First-principles data

* cubic Al5O12Sc3 [Ia-3d]: hybrid DFT (HSE06) computed band gap Eg 5.88 eV
* Mg4Se3S [R3m]: hybrid DFT (HSE06) computed band gap Eg 3.63 eV
* Ba2ZnP2 [Ibam]: hybrid DFT (HSE06) computed band gap Eg 1.21 eV
* Sr2Ta2O7 [Cmcm]: r2SCANh computed band gap Eg 4.33 eV [experiment: band gap 4.6 eV]